Simulation summary

We ran rVV10 on α-manganese(II) sulfide and found that its theoretical band gap is 0.7 eV.
We ran r2SCAN+rVV10 on hexagonal close-packed osmium and found that its orientation-averaged shear modulus G is 288 GPa, its isotropic Young's modulus is 710 GPa, its isotropic transverse contraction ratio is 0.232, its C11 is 809 GPa, its C12 is 247 GPa and its C13 is 240 GPa. In the lab, it shows a shear modulus of 275.2 GPa (single crystal, Hill average of measured single-crystal constants), a Young's modulus of 675.2 GPa (single crystal, Hill average of measured single-crystal constants), a Poisson's ratio of 0.25 (hcp, 298 K, annealed), a C11 of 749.5 GPa (single crystal, 300 K), a C12 of 229.9 GPa (single crystal, 300 K) and a C13 of 217.8 GPa (single crystal, 300 K).
We ran r2SCAN0 on rock-salt barium telluride (cell and ions relaxed in r2SCAN+rVV10) and found that its theoretical minimum direct energy gap is 3.59 eV.
When tetragonal YAu2 in I4/mmm is calculated with PBE, the enthalpy of formation is -0.9 eV/atom. In experiments on YAu2 (I4/mmm), the formation enthalpy is -253.8 kJ/mol (high-temperature direct synthesis calorimetry).
We ran revTPSS on beta-brass (CuZn) in Pm-3m and found that its enthalpy of formation is -0.1 eV/atom. When it is measured, the formation enthalpy is -23.45 kJ/mol, or -0.1215 eV/atom (β′, 298 K).
When alunite (KAl3(SO4)2(OH)6) is calculated with r2SCAN+D3, the theoretical minimum direct energy gap is 7.14 eV.
We ran r2SCANh on monoclinic magnesium thiogallate in C2/c and found that its optical permittivity ε_opt is 4.97.
We ran HSE06+D3 on tetragonal PtHg in P4/mmm and found that its volume per atom is 17 Å3/atom. Experimentally, PtHg (P4/mmm) has a volume of 16.88 Å³/atom (diffraction).